Simulation summary

PBEsol predicts that 2H-indium arsenide (11-20) (6.4 Å film) has a surface energy of 0.5 J/m². In experiments on InAs (F-43m), the surface energy is 0.43 J/m² (single crystal, (110) face, indentation).
PET-OMat-S (machine-learned potential) gives rhombohedral Li2HfWO6 in R3 a bulk modulus of 128 GPa.
r2SCAN gives CoPd2Ni in Pmm2 a density of states within about 0.4 eV of the Fermi level of 0.879 states/eV per atom, a spin polarisation near the Fermi level of -70.78 % and a largest spin moment on one atom of 2.192 μB.
HSE06@PBE gives a sheet of BiSbTe3 in P21/m (1 layer) an ionization potential of 5.4 eV.
rev-vdW-DF2 predicts that rhombohedral In3GaSe2S2 in R3m (under +2.4% of biaxial strain in the (0001) plane (on the ordered crystal's own axes)) has a lattice constant a of 3.994 Å and a lattice constant c of 48.05 Å.
r2SCAN gives the (001) surface of Nb2VSi6 in C222 (19.5 Å film) (remark: doubtful: it includes the strain energy of another functional's geometry) a surface energy of 2.3 J/m².
PBE gives Al3GaP4 in P63mc a density of 2.731 g/cm³, a mean distance to the nearest neighbour of 2.380 Å, a lattice constant a of 7.770 Å, a lattice constant c of 6.387 Å and a mean distance from P to its 4 nearest neighbours of 2.384 Å.
PBEsol gives the (11-20) surface of HgCd2S2Se in P3m1 (4.2 Å film) an ionization potential of 5.7 eV.
EAM (force field) predicts that orthorhombic WMo (010) in Cmmm (9.0 Å film) has a surface energy of 2.4 J/m².
LDA predicts that tetragonal tungsten disilicide (001) in I4/mmm (7.8 Å film) has a density of states within about 0.2 eV of the Fermi level of 0.620 states/eV per atom.
rev-vdW-DF2 gives a neutral O interstitial in BN in P-6m2 (36-atom cell) a largest shift of a host atom of 0.221 Å.
PBE gives zirconium-site bismuth (BiZr) (site 1 of 2) in orthorhombic HfZr3O8 in Pmm2 (1 in 6) a net spin moment of the cell of 0.979 μB and a largest spin moment on one atom of 0.160 μB.
HSE06@PBE predicts that a 2D form of monoclinic TlGeF3 in P21/m (2 layers) has an electron affinity of 2.2 eV.
PBE+D3(BJ) predicts that monoclinic CdZn3SeSTe2 in Cm has a calculated band gap of 0.7 eV.
r2SCAN gives triclinic La9Pd4Pt2 in P1 a formation energy of -0.8 eV per atom.
r2SCAN gives substitutional gold (AuCd) in hcp cadmium (1 in 36) a density of states within about 0.4 eV of the Fermi level of 0.240 states/eV per atom.
PBEsol predicts that a sheet of HfSe2 (under -0.8% of biaxial strain in its plane) has an electron affinity of 5.1 eV.
r2SCAN+rVV10 gives hexagonal Mg3Au (0001) in P63/mmc (17.0 Å film) a work function of 3.4 eV.
r2SCAN gives P substituting for C (site 2 of 3) in Ti8C5 in R-3m (1 in 10) a substitution energy of 0.4 eV.
rev-vdW-DF2 gives trigonal platinum disulfide (PtS2) in P-3m1 a mean electron effective mass of 0.29 electron masses.
rigid-ion Morse (force field) gives monoclinic ZrSi2GeO8 in P2/m a volume of 10 Å³ per atom.
r2SCAN gives rock salt scandium monosulfide (110) in Fm-3m (3.6 Å film) a work function of 3.0 eV.
PBE+D3 gives a (100)-oriented surface of tetragonal cesium lead bromide (CsPbBr3) in I4/mcm (12.2 Å film) an ionization potential of 5.7 eV. In the lab, CsPbBr3 (orthorhombic perovskite, Pnma) shows an ionisation energy of 6.53 eV (film, UPS with fitted band onset).
PBEsol gives Sc substituting for Ti in TiSiC2 in P63mc (1 in 8) (remark: doubtful) a net spin moment of the cell of 0.113 μB and a largest spin moment on one atom of 0.020 μB.
PBE predicts that gold-site silver (AgAu) in tetragonal LaAu2Si2 in I4/mmm (1 in 10) has a density of states within about 0.4 eV of the Fermi level of 0.286 states/eV per atom.
PBEsol predicts that orthorhombic nickel monosilicide in Pnma has a lattice constant a of 5.116 Å, a lattice constant b of 3.354 Å, a lattice constant c of 5.505 Å, a density of 6.102 g/cm³, a mean distance to the nearest neighbour of 2.265 Å and a shortest distance between two atoms of 2.265 Å. As measured, NiSi (Pnma) has a = 5.175, b = 3.332, c = 5.609 Å (diffraction, on the paper's own axes) and a density of 5.86 g/cm³ (B31 (MnP type)).
PBEsol predicts that tetragonal TiVC2 in P4/mmm (remark: without LO-TO splitting) has a highest zone-center phonon frequency of 690 cm⁻¹.
PBE+D3(BJ) gives tungsten-site vanadium (next to 5 S and 1 Te) in monoclinic W4S5Te3 in Cm (1 in 8) a substitution energy of -0.4 eV.
LDA gives fluorite-type cobalt disilicide (111) (9.2 Å film) (remark: doubtful: it includes the strain energy of another functional's geometry) a surface energy of 1.8 J/m².
r2SCAN gives the (100) surface of LaRh2B2C in I4/mmm (5.8 Å film) a work function of 3.9 eV.
PBEsol gives monoclinic Co6Pd (100) in C2/m (11.8 Å film) a surface energy of 2.9 J/m².
PBEsol predicts that trigonal CrHf2CN2 in P3m1 has a lattice constant a of 3.173 Å and a lattice constant c of 7.349 Å.